Simulation summary

Within PET-OMat-S (machine-learned potential), PdAgNiIn (P3m1) is found to have a bulk modulus of 103 GPa. niningerite (magnesium monosulfide) was studied in DFT-LDA, where its mean electron mass equals 0.32 electron masses. PtGe (F-43m) was studied in DFT (PBEsol), where its density of states within about 0.2 eV of the Fermi level equals 0.424 states/eV per atom, its mean Fermi velocity equals 9.429 10⁵ m/s, its elastic constant C11 equals 114.1 GPa, its elastic constant C12 equals 115.6 GPa and its elastic constant C44 equals -4.09 GPa. CdMg3O4 (P3m1) was studied in DFT (PBEsol), where its energy of formation equals -2.26 eV per atom. Within PET-MAD-S 1.6 (machine-learned potential), TaNbP2 (Cm) (under 12 GPa pressure) is found to have a volume of 14.9 Å³ per atom. Within r²SCAN+D3(BJ), InGa2Al2As5 (Cm) (biaxially strained by -2% in the (001) plane) is found to have a hole mass (harmonic mean over directions) of 0.192 m_e. Within r2SCAN meta-GGA, ZrTiSi2 (Pmc21) is found to have an energy of formation of -0.86 eV per atom. rock salt zirconium(IV) carbide (Fm-3m) (under uniaxial strain of +3% in the [001] direction) was studied in PET-MAD-S 1.6 (machine-learned potential), where its lowest optical phonon at the zone centre (negative if imaginary) equals 308.5 cm⁻¹. Within PET-MAD-S 1.6 (machine-learned potential), tantalum(V) oxide (Cmmm) (biaxially strained by -1% in the (100) plane) is found to have a volume of 13.6 Å³ per atom. When unstrained Ta2O5 (Pmmm) is measured, the volume is 12.73 Å³/atom (diffraction). Within DFT (PBE), LaCrZnAl3 (Pmma) is found to have a net moment of 0.38 μB per atom. SnGeO4 (Cmmm) (biaxially strained by +1% in the (001) plane) was studied in GW (G0W0 from PBE), where its calculated band gap equals 2.50 eV. 2H-molybdenum(IV) selenide (under 1 GPa pressure) was studied in GFN1-xTB (tight binding) (remark: doubtful: it relaxed to a cell whose proportions differ from the given one's by over 8%), where its elastic constant C33 equals 88.51 GPa and its elastic constant C44 equals 7.66 GPa. Measurements on MoSe2 (P63/mmc) at ambient pressure find a C33 of 54.9 GPa (femtosecond pump-probe) and a C44 of 17.75 GPa (Raman spectroscopy). RuRhCo2 (R-3m) was studied in RPBE, where its net moment equals 0.76 μB per atom. Within DFT (PBE), PbSnC2 (P3m1) is found to have a volume of 17.6 Å³ per atom. Within PET-OMat-S (machine-learned potential), Li3CaMnP3 (R-3) is found to have an elastic constant C44 of 33.41 GPa, a Poisson's ratio (Hill average) of 0.253, a longitudinal speed of sound in a polycrystal of 5.807 km/s, a transverse speed of sound in a polycrystal of 3.338 km/s and an elastic Debye temperature of 421.2 K. CaLa2ZrO6 (P21/c) was studied in DFT (PBE) (remark: doubtful), where its mean electron mass equals 1.07 electron masses. Cd5S4Te (I-4m2) was studied in DFT (PBEsol) (remark: doubtful), where its hole mass (harmonic mean over directions) equals 0.555 m_e. W2MoReSe8 (P3m1) was studied in PBE+D3(BJ), where its energy of formation equals -0.47 eV per atom. hafnium(IV) selenide (P42/nmc) was studied in DFT-LDA (remark: without LO-TO splitting), where its top optical phonon equals 237 cm⁻¹. Within DFT-LDA, zinc blende cadmium(II) telluride (F-43m) (biaxially strained by +0.75% in the (001) plane) is found to have an energy relative to the unstrained cell of 0.510 meV/atom and a mean in-plane stress, positive in tension of 0.323 GPa. disilver selenide (Fm-3m) (biaxially strained by -2.4% in the (001) plane) was studied in r2SCAN meta-GGA, where its calculated band gap equals 0.00 eV. Experiment gives unstrained Ag2Se (P212121) a band gap of 0.07 eV (approximate). Within DFT (PBEsol), ZrWC (P3m1) is found to have an elastic Debye temperature of 339.5 K. YSc2In2N5 (R3m) (R3m order with 12% unlike pairs) was studied in PET-OMat-S (machine-learned potential), where its transverse speed of sound in a polycrystal equals 3.995 km/s and its elastic Debye temperature equals 565.5 K. Within SCAN, Zn4S3Se (P3m1) (remark: doubtful: the cell isn't fully relaxed) is found to have a volume of 20.1 Å³ per atom. Ga2PAs (P3m1) (+1.6% uniaxial strain along [0001]) was studied in GFN1-xTB (tight binding), where its volume equals 23.5 Å³ per atom. 21R-SiC (R3m) was studied in DFT (PBE), where its hole mass (harmonic mean over directions) equals 0.642 m_e. When SiC (6H, P63mc) is measured, the hole mass is 1 m_e (single overall value). YAl2Si2 (P-3m1) was studied in r2SCAN meta-GGA, where its lattice constant a equals 4.179 Å, its lattice constant c equals 6.608 Å, its density equals 3.307 g/cm³, its mean distance to the nearest neighbour equals 2.590 Å, its shortest distance from Al to its first shell of neighbours equals 2.495 Å and its longest distance from Al to its first shell of neighbours equals 2.514 Å. When YAl2Si2 (P-3m1) is measured, a = 4.195, c = 6.581 Å (powder, X-ray diffraction). Within DFT (PBEsol), Sr2TiSnO6 (P4/mmm) (under 3 GPa pressure) is found to have a lattice constant a of 5.591 Å, a lattice constant c of 3.971 Å, a density of 5.857 g/cm³, a mean distance to the nearest neighbour of 2.118 Å, a shortest distance from Sn to its first shell of neighbours of 1.985 Å and a longest distance from Sn to its first shell of neighbours of 2.027 Å. TiTa3O8 (P2/m) was studied in HSE06 hybrid DFT, where its largest spin moment on one atom equals 0.627 μB. Within DFT (PBE), Co2Pd (P-3m1) (under uniaxial strain of -0.75% in the [0001] direction) is found to have a net moment of 1.26 μB per atom. Mn2Fe2Pt11Ge5 (R-3m) was studied in DFT (PBE), where its volume equals 15.4 Å³ per atom. NiBi2SnO6 (R3) was studied in MACE-MPA-0 (machine-learned potential), where its bulk modulus equals 103 GPa.